Calculated properties

| compound | symmetry | case | method | remark | result | measured |
|---|---|---|---|---|---|---|
| Al(AsF6)F2 | P-1 | - | hybrid DFT (HSE06) | - | calculated direct gap Eg^dir 7.91 eV; calculated band gap including spin-orbit coupling 7.86 eV | - |
| Fe4NbZr | #216 | - | DFT (PBEsol) | - | mean atomic volume 13.2 Å^3/atom | - |
| AlBiO4 | #109 | - | hybrid DFT (HSE06) | - | calculated direct gap Eg^dir 1.36 eV | - |
| AgBF5 | #85 | - | hybrid DFT (HSE06) | - | calculated direct gap Eg^dir 2.88 eV | - |
| Hg2CuTi-type GaMnTi2 | - | - | DFT (r2SCAN) | - | maximum local magnetic moment 3.44 μ_B; saturation magnetization 0.00 T; Fermi-level spin polarization magnitude 96 % | - |
| (132) Cu2Mn surface | #67 | - | DFT (r2SCAN) | - | work function 4.60 eV | - |
| BaCsF22H6NSi2 | #1 | - | DFT (r2SCAN) | - | magnetization M 0.00 Bohr magnetons per atom | - |
| InLa3O6 | #146 | - | hybrid DFT (HSE06) | - | calculated energy gap 4.96 eV | - |
| H3MgNi2 | #64 | - | DFT (r2SCAN) | - | heat of formation -0.20 eV/atom | - |
| (210) GaS8V4 surface | #216 | - | DFT (PBEsol) | - | surface energy σ 0.65 J m-2 | - |
| Cl3CrH4N | #9 | - | r2SCAN+rVV10 | - | heat of formation -0.95 eV/atom | - |
| HfTiSbSe6 | C2/m | - | r2SCAN+rVV10 | - | calculated direct gap Eg^dir 0.32 eV | - |
| (110) Cr2Ga4Lu surface | #139 | - | DFT (PBEsol) | perhaps lowered by a distortion | surface energy σ 1.54 J m-2 | - |
| Lu3CuO5 | P63/mcm | - | DFT (r2SCAN) | - | ρ 10.77 g cm⁻³; energy relative to competing phases 290 meV/atom; atomisation energy per atom 6.47 eV/atom | - |
| Mg2N4SiZn2 | #2 | - | r2SCAN+rVV10 | - | magnetization M 0.00 Bohr magnetons per atom | - |
| MgO5V4 | #87 | double counting: following, kelvin: 600 | r2SCAN+DMFT at 600 K, paramagnetic | - | calculated paramagnetic-phase band gap from dynamical mean-field theory 3.0 eV; largest screened local moment along one axis from paramagnetic DMFT 2.88 μ_B; maximum DMFT instantaneous local moment √⟨m_z²⟩ 2.95 μ_B | - |
| YNiNbO5 | Pc | - | r2SCAN+U | - | ρ 5.68 g cm⁻³; energy relative to competing phases 56 meV/atom | - |
| trifluoroarsine | #198 | spin polarisation off | r2SCAN+rVV10 | - | heat of formation -2.26 eV/atom | - |
| CrNbRuSe6 | #20 | - | r2SCAN+rVV10 | - | mean atomic volume 21.6 Å^3/atom | - |
| magnesium metagermanate | #12 | - | DFT (r2SCAN) | - | mean atomic volume 10.2 Å^3/atom | MgGeO3 (C2/c): volume = 10.88 Å³/atom (293 K, diffraction) |
| AuGeSc | #216 | - | SCAN | - | magnetization M 0.00 Bohr magnetons per atom | - |
| Co6Ir | #164 | - | DFT (r2SCAN) | - | mean atomic volume 11.4 Å^3/atom | - |
| Mg2NNbO5Ti | #61 | - | DFT (r2SCAN) | - | mean atomic volume 10.9 Å^3/atom | - |
| MoN5Zr3 | #11 | - | r2SCAN+rVV10 | - | magnetization M 0.00 Bohr magnetons per atom | - |